Simulation summary

Q: What does rMS-RPBEl give for Mg4SSeTe2 in R3m?
A: The harmonic mean of the directional hole effective masses is 0.549 m0.

Task: estimate the rMGGAC result for O (oxygen) in P42/mnm, no. 136.
Answer: max. atomic spin moment m_s 0.832 μB

Task: estimate the rVV10 result for Pd2PtSn in P4/mmm (-3% biaxial strain in the (001) plane) (remark: doubtful: the average over energy may be far from the value at the Fermi level itself, and can even change the other way).
Answer: DOS near E_F (about ±0.2 eV) 0.292 states/eV per atom

Task: estimate the LDA result for Zr2InC in R3m, no. 160 (remark: doubtful: it includes the strain energy of another functional's geometry).
Answer: formation energy per atom -0.76 eV per atom

Q: What does r2SCAN give for Hg2GeSiBi4 in I-4?
A: The mass density is 8.043 g/cm³, the mean nearest-neighbour (NN) spacing is 2.767 Å, the lattice parameter a is 6.617 Å, the cell length c is 12.62 Å and the avg. NN distance at the Bi site (4 neighbors) is 2.824 Å.

Q: What does EAM (force field) give for TaWMo3 in I4mm, no. 107?
A: The bulk modulus is 264 GPa.

Q: What does PBEsol give for HgSb2Se2Cl2 in C2/m, no. 12 (+0.8% biaxial strain in the (001) plane)?
A: The total energy per atom referenced to zero strain is 0.491 meV atom⁻¹ and the ⟨σ_∥⟩ (tension positive) is 0.354 GPa.

Q: What does MACE-MPA-0+D3(BJ) (machine-learned potential) give for MoN2 in P-6m2 (+2.25% biaxial strain in the (0001) plane)?
A: The total energy per atom referenced to zero strain is 11.30 meV atom⁻¹ and the ⟨σ_∥⟩ (tension positive) is 7.427 GPa.

Task: estimate the r²SCAN0 result for Li2YAlSe2S2 in C2, no. 5.
Answer: computed energy band gap 4.73 eV

Task: estimate the PET-OMAD-S (machine-learned potential) result for CaSnO3 in R-3 (-1% biaxial strain in the (0001) plane).
Answer: volume per atom 13.2 Å^3/atom
In the lab, unstrained CaSnO3 (R-3) shows a volume of 13.29 Å³/atom (diffraction).

Task: estimate the PBEsol result for Zn3Ta2O8 in Cmce, no. 64.
Answer: static relative permittivity 11.3

Task: estimate the r2SCAN result for B2NP in I-42d, no. 122 (-2.4% biaxial strain in the (001) plane).
Answer: computed energy band gap 2.39 eV